Calculated properties

Crystal, Space group, System, Method, Remark, Result, expt.
trigonal ordered CdS0.5Se0.5, "P3m1, no. 156", uniaxially strained by +0.5% along [0001], LDA, -, calculated VBM–CBM gap 0.58 eV, -
orthorhombic GaAlAsBi, "I212121, no. 24", -, r²SCAN, -, bulk elastic modulus 57 GPa, -
orthorhombic ordered Mg0.25Cd0.25Zn0.5O, "Amm2, no. 38", uniaxially strained by +0.75% along [010], PBE, doubtful, average ε∞ 5.023; n∞ (orientational average) 2.241, -
monoclinic Mn2CrO4, "Cc, no. 9", -, PBE+U, -, V/N 11.5 Å³/atom, -
dolomite-type MgCdC2O6, R-3, +1.8% shear strain between [1-100] and [0001], WC, -, "calculated direct gap Eg,dir 4.495 eV", -
monoclinic InGaAlP3, "Cm, no. 8", -, rev-vdW-DF2, -, "calculated direct gap Eg,dir 1.555 eV", -
YInN2, C2/m, -, LDA, -, "calculated direct gap Eg,dir 0.431 eV", -
tetragonal Ti2CrMoAl12, "P4/mmm, no. 123", uniaxially strained by +1.5% along [100], r²SCAN, -, magnetic moment 0.13 μ_B/atom, -
trigonal TaWS2Se2, "P3m1, no. 156", biaxially strained by -3% in the (0001) plane, rSCAN, -, density of states N(E) averaged over approximately EF ± 0.2 eV 0.422 states/eV per atom, -
orthorhombic ordered AlP0.25As0.75, "Amm2, no. 38", "ε_biax = +2.25% in the (001) plane, all other strains zero", PBE, -, average nearest-neighbor distance 2.474 Å; shortest Al nearest-neighbour distance 2.446 Å; maximum distance from Al to its first-shell neighbors 2.525 Å, -
TiO2-II, "Pbcn, no. 60", uniaxially strained by +0.5% along [001], Buckingham (force field), -, lowest zone-center optical phonon frequency (negative if imaginary) 225.1 cm^-1, -
hexagonal PbTe, "P63/mmc, no. 194", "ε_biax = -4.5% in the (0001) plane, all other strains zero", B3PW91, "doubtful: the run may have ended in a false, metastable or unconverged electronic or spin state", calculated VBM–CBM gap 0.00 eV, "unstrained PbTe (rock salt, Fm-3m): band gap = 0.32 eV (300 K)"
CuPt-ordered Ga0.5Al0.5As, "R3m, no. 160", uniaxially strained by -1.5% along [1-100], GFN1-xTB (tight binding), -, energy relative to the unstrained structure 1.294 meV per atom; uniaxial stress σ (positive in tension) -1.195 GPa, -
orthorhombic ordered Ba0.5Ca0.5SnO3, "Amm2, no. 38", -, rigid-ion Morse (force field), -, bulk elastic modulus 141 GPa, -
tetragonal B2S2Te, "I41md, no. 109", external pressure of 3 GPa, PBE, -, change in cell volume -4.027 %, -
m-ZrO2, -, -, PBE, doubtful: it includes the strain energy of another functional's geometry, ΔHf -3.49 eV/atom, formation enthalpy = -1101 kJ/mol (at 298.15 K)
hexagonal LiInO2, "P-6m2, no. 187", "under a pressure of 4 GPa, starting symmetry P-6m2", PBE0@PBE, -, "calculated direct gap Eg,dir 3.240 eV", -
Hf2TiSnS8, -, "atomically thin sheet, uniaxial strain of +1.5% in the sheet plane, transverse to the shortest primitive vector", PBEsol, -, energy relative to the unstrained structure 1.640 meV per atom; uniaxial membrane stress (negative in compression) 1.020 N/m, -
trigonal ordered CdSe0.5Te0.5, "P3m1, no. 156", -, HSEsol, -, "calculated direct gap Eg,dir 0.975 eV", -
tetragonal Pb2TiMnO6, "P4/mmm, no. 123", uniaxially strained by -1.6% along [110], LDA, -, magnetic moment 0.30 μ_B/atom, -
cubic Mg3BIn, "Pm-3m, no. 221", -, PBE, -, ΔHf 0.16 eV/atom, -
rhombohedral ordered Cd0.2Hg0.8S, "R3m, no. 160", -, PW91, -, ΔHf -0.52 eV/atom, -
orthorhombic LiO3Cl, "Pnma, no. 62", -, PBEsol, -, ΔHf -0.79 eV/atom, LiO3Cl (phase not stated): formation enthalpy = -88.2 kcal/mol (298 K)
orthorhombic ordered Ca0.5Sr0.5TiO3, "Amm2, no. 38", biaxially strained by -1% in the (001) plane, LDA, -, calculated VBM–CBM gap 1.96 eV, -